DFT results

crystal & symmetry & functional & volume [Å³ per atom] & lab value \\
\hline
Co2FeSi & Fm-3m & DFT (r2SCAN) & 11.0 & - \\
KLiPa$_{2}$S$_{5}$ & I4/mcm, tetragonal & DFT (r2SCAN) & 22.6 & - \\
CsTiSeS2 & P-1 & r2SCAN+rVV10 & 29.7 & - \\
LaAg2In3 & C2/m & DFT (r2SCAN) & 24.3 & - \\
Ba$_{2}$AuAl$_{4}$Ge$_{3}$ & P$\bar{4}$m2, tetragonal & DFT (r2SCAN) & 22.8 & - \\
Tl$_{3}$Ce$_{2}$PuS$_{6}$ & C2/m, monoclinic & r2SCAN+rVV10 & 27.7 & - \\
Y$_{2}$ScIr$_{2}$ & C2/m, monoclinic & DFT (r2SCAN) & 21.9 & - \\
Ag$_{2}$Nb$_{2}$(P$_{2}$O$_{7}$)$_{3}$ & P6$_{3}$/m, hexagonal & DFT (r2SCAN) & 14.7 & - \\
FeRu5Al6 & Immm & DFT (r2SCAN) & 13.3 & - \\
Zr3Pd2Zn4 & Cccm & DFT (r2SCAN) & 16.6 & - \\
C8H14CdO12 & P-1 & r2SCAN+rVV10 & 9.0 & - \\
C$_{12}$H$_{12}$Cl$_{2}$GaN & P2$_{1}$, monoclinic & r2SCAN+rVV10 & 11.0 & - \\
Cs$_{2}$KMnF$_{6}$ & I4/mmm, tetragonal & r2SCAN+U & 18.5 & - \\
Cs$_{2}$LiInP$_{2}$ & Ibam, orthorhombic & r2SCAN+rVV10 & 28.7 & - \\
RbNaHgCl$_{4}$ & P2$_{1}$/m, monoclinic & r2SCAN+rVV10 & 28.7 & - \\
AmOBr (americium oxybromide) & P4/nmm, tetragonal & DFT (r2SCAN) & 21.9 & volume = 20.20 Å³/atom (diffraction) \\
Tl2U2S5 & Cmce & r2SCAN+rVV10 & 24.9 & - \\
Mg$_{5}$Ga$_{5}$Al$_{2}$ & C2/m, monoclinic & DFT (r2SCAN) & 18.9 & - \\
La$_{2}$Ni$_{4}$AgGe$_{3}$ & P$\bar{4}$m2, tetragonal & DFT (r2SCAN) & 17.4 & - \\
Ba2(CO3)F2 & Pbcn & DFT (r2SCAN) & 16.1 & - \\
KPuBr5 & C2/c & r2SCAN+U & 39.5 & - \\
Ca$_{2}$YTaO$_{6}$ & I4/m, tetragonal & DFT (r2SCAN) & 13.4 & - \\
CoGa$_{2}$Al$_{6}$ & Immm, orthorhombic & DFT (r2SCAN) & 16.9 & - \\
Sr$_{2}$In$_{2}$Bi$_{2}$Sb & C2/m, monoclinic & r2SCAN+rVV10 & 33.1 & - \\
Cs$_{2}$Li$_{2}$BaBr$_{6}$ & C2/m, monoclinic & r2SCAN+rVV10 & 38.6 & - \\
Rb2AlF5 & P4/mmm & DFT (r2SCAN) & 18.0 & - \\
Ni8Ga2P & Immm & DFT (r2SCAN) & 11.3 & - \\
MgCu & R-3m & DFT (r2SCAN) & 15.6 & - \\
Tl$_{2}$NiBr$_{5}$ & I4mm, tetragonal & r2SCAN+U+rVV10 & 31.0 & - \\
C$_{17}$H$_{17}$ClN$_{2}$O$_{2}$ & Pc, monoclinic & r2SCAN+rVV10 & 9.3 & - \\
NpFeCoP$_{2}$ & I$\bar{4}$m2, tetragonal & DFT (r2SCAN) & 14.7 & - \\
La$_{4}$O$_{4}$Se$_{3}$ & Amm2, orthorhombic & DFT (r2SCAN) & 21.2 & volume = 21.02 Å³/atom (298 K, diffraction) \\